triclinic C18H4F4N4S4 (space group P-1) (under an applied pressure of 3 GPa) was studied in r2SCAN+rVV10, where its volume per atom equals 10.4 Å^3/atom. Experimentally, C18H4F4N4S4 (P-1) at ambient pressure has a volume of 12.15 Å³/atom (93 K, diffraction).